Computed values

At the r²SCAN level, Ni3Pt2Co2 (No. 12) (uniaxial strain ε = +1.6% along [010]) shows an atomic volume of 12 Å3/atom.

At the HSE06 level, Fe3MnS4 (No. 111) (lattice parameters set to MnFe3Se4 values) shows a maximum site-projected spin moment of 4.152 μ_B.

According to PBEsol, ilmenite-type ZnGeO3 (sheared by +2.25% between the [0001] and [1-100] axes) (remark: doubtful) has an orientationally averaged effective hole mass (harmonic average) of 2.101 mₑ.

At the MACE-MPA-0 (machine-learned potential) level, PuGe3 (No. 123) shows a formation enthalpy of -0.4 eV atom⁻¹.

According to rVV10, C12H24N2Te2 (No. 2) has a lowest zone-center optical phonon frequency (negative if imaginary) of 41.03 cm^-1.

At the HSE06 level, Al2Ag2S2TeSe (No. 1) (P1 configuration, 58% heteroatomic pairs) shows a ρ_calc of 4.581 g/cm³, an average nearest-neighbour interatomic distance of 2.393 Å, a cell length a of 7.109 Å, a b lattice parameter of 7.246 Å and a c-axis lattice parameter of 8.101 Å.

According to BLYP, PbSrO3 (No. 74) (lattice parameters set to SrPtO3 values) has a calculated direct band gap of 0.873 eV. In the lab, unstrained PbSrO3 (Pnma) shows a band gap of 1.76 eV (optical).

At the HISS level, VZr2Hf3N6 (No. 156) (-1% (0001) biaxial strain) shows an electronic density of states near the Fermi level (within about 0.4 eV) of 0.253 states/eV per atom, a strain energy of 4.351 meV per atom and an average of the two in-plane principal stresses (tension taken as positive) of -6.708 GPa.

At the r²SCAN level, PbS (No. 221) (at p = 3 GPa) shows a cell length a of 3.582 Å, a ρ_calc of 8.642 g/cm³, an average nearest-neighbour interatomic distance of 3.102 Å, a minimum first-shell coordination distance d_min of S of 3.102 Å, a maximum first-shell bond length around sulfur of 3.102 Å and a volume change of -4.403 %. As measured, PbS (galena, Fm-3m) at ambient pressure has a density of 7.597 g/cm³ (at STP).

According to r²SCAN, Bi2Al4GaInSb4 (No. 8) has a formation enthalpy of -0.2 eV atom⁻¹.

At the HSE06 level, Mn2PtAl3 (Pmmm) (spins 90° spiral) shows an electronic density of states near the Fermi level (within about 0.4 eV) of 0.301 states/eV per atom and a maximum site-projected spin moment of 3.319 μ_B.

At the r²SCAN level, HfSi2O6 (No. 21) (at p = 10 GPa) shows an atomic volume of 15 Å3/atom.